Simulation summary

compound & symmetry & case & method & remark & calculated E$_{g}$ [eV] & expt. \\
\hline
tetragonal sodium thiophosphate & - & - & RPBE & - & 2.44 & band gap = 4.05 eV (powder, UV-vis diffuse reflectance) \\
orthorhombic zinc germanium nitride & Pna2$_{1}$ & at the r2SCAN geometry & evGW0 & - & 3.67 & band gap = 3.3 eV (approximate value) \\
Sr$_{2}$Si$_{5}$N$_{8}$ & Pmn2$_{1}$ & - & HSEsol & - & 4.44 & band gap = 4.68 eV (orthorhombic, powder, diffuse reflection spectroscopy) \\
barium zinc oxysulfide & Cmcm & - & r²SCANh & - & 3.35 & optical gap = 3.9 eV (give or take 0.3, at an unstated temperature, by diffuse-reflectance spectroscopy) \\
cesium bismuth telluride & C2/m & - & DFT-HSE06 & - & 0.81 & band gap = 0.08 eV (approximate) \\
cadmium antimonide & Pbca & using the r2SCAN-rVV10 relaxed structure & G₀W₀@PBE & - & 0.32 & band gap = 0.48 eV (orthorhombic) \\
tellurium-I & - & using the r2SCAN-rVV10 relaxed structure & LC-ωPBE & - & 4.59 & band gap = 0.32 eV (298 K) \\
platinum monosulfide & P4$_{2}$/mmc & - & DFT-HSE06 & - & 1.71 & band gap = 0.64 eV (thermal gap) \\
scheelite-type gadolinium lithium fluoride & - & - & DFT-r2SCAN & - & 6.58 & - \\
Ba$_{6}$BiB$_{3}$S$_{12}$ & P2$_{1}$/c & - & r²SCAN+D4 & - & 2.91 & - \\
Ag7PbP3S12 & P21/c & - & optB86b-vdW & - & 1.59 & Ag7PbP3S12 (monoclinic): band gap = 2.09 eV \\
cesium triborate & P2$_{1}$2$_{1}$2$_{1}$ & at the r2SCAN geometry & G₀W₀@HSE06 & - & 9.25 & optical gap = 7.42 eV (absorption edge) \\
CsHoZnTe3 & Cmcm & on the r2SCAN+rVV10 structure & CAM-B3LYP & 4f levels left out & 4.61 & band gap = 2.12 eV (approximate value) \\
SnP$_{2}$S$_{6}$ & R3 & - & DFT-HSE06 & - & 2.29 & band gap = 2.3 eV (layered rhombohedral R3, single crystal, UV-Vis-NIR transmission) \\
CsSmCdSe$_{3}$ & Cmcm & - & LAK & 4f levels left out & 2.78 & band gap = 2.47 eV (single crystal, (010) face) \\
α-tin monoselenide & Pnma & using the r2SCAN-rVV10 relaxed structure & evGW0 & - & 1.31 & band gap = 0.88 eV (polycrystal, 95% dense, UV-Vis-NIR reflectance) \\